Q: What does DFT-PBE give for a N_{O} center (site 3 of 4) in LaAgHf2O6 (Pmn2_1) (on 1 of 24 sublattice sites)?
A: The a is 8.223 Å, the b-axis lattice constant is 5.857 Å, the lattice constant c is 5.684 Å, the mean distance between the dopant and its 2 nearest neighbours is 2.156 Å and the relative change in mean atomic volume is 0.417 %.

Q: What does GFN1-xTB (tight binding) give for B2PN (Pmc2_1)?
A: The formation energy referenced to the P63mc phases of BN and BP is 373.1 meV per atom.

Task: estimate the DFT-PBE result for a (100)-oriented ordered Sc0.8Al0.2N surface (C2/m) (9.1 Å slab).
Answer: mean NN distance 2.048 Å, separation of the film's two opposite outermost atomic planes 7.743 Å and shortest interatomic distance d_min 1.885 Å

Task: estimate the DFT-PBE result for a V_{Mo}[0] center (site 2 of 2) in δ-molybdenum mononitride (P6_3mc) (supercell size: 32 atoms, chemical potential limit: N-rich) (remark: doubtful).
Answer: defect formation enthalpy ΔHf 0.11 eV

Task: estimate the DFT-r2SCAN result for BaAu5 (P6/mmm).
Answer: a 5.882 Å and lattice constant c 4.476 Å
As measured, BaAu5 (P6/mmm) has a = 5.69, c = 4.54 Å (CaZn5 type).

Q: What does DFT-r2SCAN give for the (010) surface of W4Mo (Fmmm) (6.7 Å film) (remark: doubtful: it includes the strain energy of another functional's geometry)?
A: The specific surface energy is 3.56 J/m².

Task: estimate the MACE-MPA-0+D3(BJ) (machine-learned potential) result for a 2D sheet of ordered InSe0.75S0.25 (Cm) (2 ML).
Answer: cleavage energy 0.29 J/m²

Q: What does optB88-vdW give for a Br_{Te} center (site 2 of 4) in TaW3Se4Te4 (P3m1) (on 1 of 12 sublattice sites)?
A: The mean density of states in a window of roughly ±0.4 eV centred on EF is 0.389 states/eV per atom.

Task: estimate the HSE06@PBE result for a (001)-oriented surface of stishovite (silica) (6.7 Å slab).
Answer: calculated bandgap energy 4.36 eV
In experiments on bulk SiO2 (P42/mnm), the optical gap is 8.75 eV (single crystal, 290 K, optical absorption threshold).

Task: estimate the DFT-PBEsol result for a (110)-oriented surface of coloradoite (mercury telluride) (4.7 Å slab) (remark: doubtful: it includes the strain energy of another functional's geometry).
Answer: specific surface energy 0.15 J/m²

Q: What does DFT-HSE06 give for ordered InP0.6As0.4 (I-4m2)?
A: The calculated bandgap energy is 1.01 eV.
As measured, InP0.6As0.4 (alloy, F-43m) has a band gap of 0.93 eV (film, 4 K, photoluminescence).

Task: estimate the DFT-HSE06 result for a (010)-oriented ordered Hf0.5Zr0.5O2 surface (P2_1/m) (5.4 Å slab).
Answer: calculated bandgap energy 4.61 eV

Q: What does DFT-PBEsol give for Fe2GaN (P2_1)?
A: The volume per atom is 10.4 Å3/atom.

Task: estimate the DFT-r2SCAN result for ordered Ga0.25Al0.75P0.25Sb0.25As0.5 (Pm).
Answer: electron band mass 0.14 m₀

Task: estimate the DFT-PBE result for a neutral Ga interstitial in GaP (R-3m) (28-atom cell, Ga-rich) (remark: doubtful: it includes the strain energy of another functional's geometry).
Answer: defect formation enthalpy ΔHf 3.30 eV

Task: estimate the DFT-r2SCAN result for Sn2AuAg4In5 (Cm).
Answer: D_calc 8.896 g/cm^3, mean NN distance 2.904 Å, a 9.980 Å, b-axis lattice constant 5.660 Å, lattice constant c 9.516 Å and ∠(a, c) of the conventional cell 90.03 °

Task: estimate the DFT-PBE result for ScAl (R-3m).
Answer: calculated bandgap energy 0.00 eV

Q: What does DFT-PBEsol give for a Hf_{Ti}[0] center in ordered Hf0.5Ti0.5N (P4/mmm) (calculated in a cell of 32 atoms)?
A: The average outward breathing displacement of the defect's nearest neighbours is 0.022 Å and the max. displacement of host atoms is 0.055 Å.

Q: What does r²SCAN+rVV10 give for a 2D sheet of WSSe (P-3m1) (4 ML)?
A: The E_vac − E_CBM is 3.70 eV.

Q: What does DFT-PBEsol give for GaAlN2 (P3m1)?
A: The calculated maximum bandgap in the neighbourhood of the Fermi energy is 2.673 eV and the calculated energy separation between the highest filled and lowest empty states is 2.673 eV.

Q: What does DFT-PBEsol give for B4N3P (Cm)?
A: The volume per atom is 7.3 Å3/atom.

Task: estimate the PBE+D4 result for a (111)-oriented cubic strontium fluoride surface (16.6 Å slab).
Answer: calculated lowest direct bandgap 6.569 eV

Q: What does SCC-DFTB (tight binding) give for a neutral Si vacancy in diamond cubic Si (Fd-3m) (54-atom cell, from the pure elements)?
A: The defect formation enthalpy ΔHf is 4.18 eV.
In experiments on Si (Fd-3m), the vacancy formation energy is 3.6 eV (EPR).

Q: What does DFT-PBEsol give for Ti substituting for Hf in HfO2 (Pca21) (1 in 8) (remark: doubtful)?
A: The substitution energy is 1.69 eV.

Q: What does DFT-r2SCAN give for a (100)-oriented magnesium metagermanate surface (C2/m) (11.6 Å slab) (remark: doubtful: it includes the strain energy of another functional's geometry)?
A: The specific surface energy is 0.91 J/m².

Task: estimate the PBE+U+D3(BJ) result for the (100) surface of Mg3Zn2HgO6 (C2) (9.8 Å film).
Answer: calculated lowest direct bandgap 1.542 eV

Q: What does MACE-MPA-0 (machine-learned potential) give for theta-alumina?
A: The formation energy is -3.16 eV/atom.
Experiment gives Al2O3 (phase not stated) a formation enthalpy of -399 kcal/mol.

Task: estimate the PW91 result for a (100)-oriented tin antimonide surface (P4/mmm) (9.3 Å slab).
Answer: specific surface energy 0.34 J/m²

Task: estimate the non-SCC DFTB+LJ (tight binding) result for a (110)-oriented cubic boron nitride surface (9.0 Å slab).
Answer: calculated bandgap energy 3.86 eV
As measured, bulk BN (cubic, F-43m) has a band gap of 6.4 eV.

Task: estimate the DFT (LDA) result for a 2D sheet of tungsten disulfide (P6_3/mmc) (layer count 1).
Answer: calculated lowest direct bandgap 1.964 eV
In the lab, bulk WS2 (P63/mmc) shows a smallest direct gap of 1.98 eV (300 K, A exciton transition energy, exciton binding not added).

Q: What does DFT (LDA) give for a 2D sheet of HfSSe (P3m1) (layer count 1)?
A: The ionization energy is 5.89 eV.

Task: estimate the DFT-r2SCAN result for ordered Sr0.5Ca2.5NbO4 (I4/mmm).
Answer: formation energy referenced to the Pm-3m phases of Ca3NbO4 and Sr3NbO4 11.91 meV per atom